formula, space group, system, theory, average volume per atom [Å³ per atom], measured
Ga4Al3N3As4, No. 44, +2% (010) biaxial strain, DFT (r2SCAN), 17, -
Ga3Se3S, No. 166, -, DFT (r2SCAN), 22, -
HfTiV2Ge2, No. 63, -, DFT (r2SCAN), 16, -
beta-Li3TaO4, C2/c, -3% uniaxial strain along [100], DFT-PBEsol, 9, "unstrained Li3TaO4 (C2/c): volume = 9.43 Å³/atom (293 K, diffraction)"